Calculations on HfZr2Se6 (space group I4/mmm) with SCAN (remark: doubtful) yield a density of states within about 0.2 eV of the Fermi level of 0.239 states/eV per atom.

Calculations on AgFeZrO4 (space group Pnma) with DFT (r2SCAN) yield a largest spin moment on one atom of 4.130 μB.

With DFT-PBE, we obtain for NiAgCo2 (space group P4/mmm) (remark: doubtful) a mean Fermi velocity of 2.402 10⁵ m/s.

With DFT-PBE, we obtain for Cs2MnSnTe4 (space group Fddd) (+1.2% uniaxial strain along [010]) a volume of 44.4 Å³/atom. When unstrained Cs2MnSnTe4 (Fddd) is measured, the volume is 41.67 Å³/atom (diffraction).

With revPBE, we obtain for HfZr2O6 (space group Immm) (remark: doubtful: it includes the strain energy of another functional's geometry) an energy of formation of -3.24 eV/atom.

Calculations on ScGa3O6 (space group R3) with DFT-PBEsol yield a calculated smallest direct gap of 3.448 eV.

With LAK, we obtain for Ti2SbAsTe5 (space group P3m1) (remark: doubtful: it includes the strain energy of another functional's geometry) an energy of formation of -0.07 eV/atom.

Calculations on KBaTi2O6 (space group P4/mmm) with DFT (LDA) yield a volume of 12.0 Å³/atom.

Calculations on CdMnSeTe (space group R3m) (spins alternating (10-10) planes) with DFT-PBEsol yield a largest spin moment on one atom of 4.171 μB and an energy relative to the ferromagnetic start of -88.24 meV per Mn atom.

With optB88-vdW, we obtain for weberite-type Y3TaO7 (space group C2221) (+2% uniaxial strain along [010]) a mean electron mass of 1.14 m_e.

With DFT (LDA), we obtain for GaSb a bulk modulus of 56 GPa. As measured, GaSb (F-43m) has a bulk modulus of 56.9 GPa (zincblende, elastic constants).

With DFT-PBE, we obtain for TaTi3C4 (space group Pm-3m) a lattice constant a of 4.376 Å, a density of 7.383 g/cm³ and a mean distance to the nearest neighbour of 2.188 Å.